Computed values

K3Zn7TlSn6Sb10 (R3c) was studied in HSE, where its mean atomic volume equals 30.8 A^3/atom. PrNi2 (Fd-3m) was studied in r²SCAN, where its density ρ equals 8.88 g/cm³, its E_hull (compound itself excluded from the hull) equals 27 meV atom⁻¹ and its N(EF) equals 0.42 per eV per atom. Within r²SCAN, Mo3Si4 (I4/mmm) is found to have a mean atomic volume of 13.7 A^3/atom. Within r²SCAN, LiTi3N4 (C2/m) is found to have an enthalpy of formation of -1.74 eV/atom. MgTeO4 (Cmmm) was studied in r²SCAN, where its density ρ equals 5.38 g/cm³, its E_hull (compound itself excluded from the hull) equals 21 meV atom⁻¹ and its cohesive energy Ec equals 4.31 eV/atom. rutile-type zirconia was studied in r2SCAN+rVV10, where its mean atomic volume equals 12.8 A^3/atom. Experimentally, ZrO2 (P21/c) has a volume of 11.72 Å³/atom (diffraction). Within the bands' velocities (r2SCAN, with PBEsol's spin-orbit correction), LaInSb2 (P21/m) (spin-orbit: if heavy) is found to have a plasma frequency ωp (r²SCAN, with any spin-orbit correction) of 3.67 eV. Within r2SCAN+U, FeTi2NbO8 (C2/m) is found to have a frequency of the lowest-lying optic mode at the zone centre of -94 1/cm.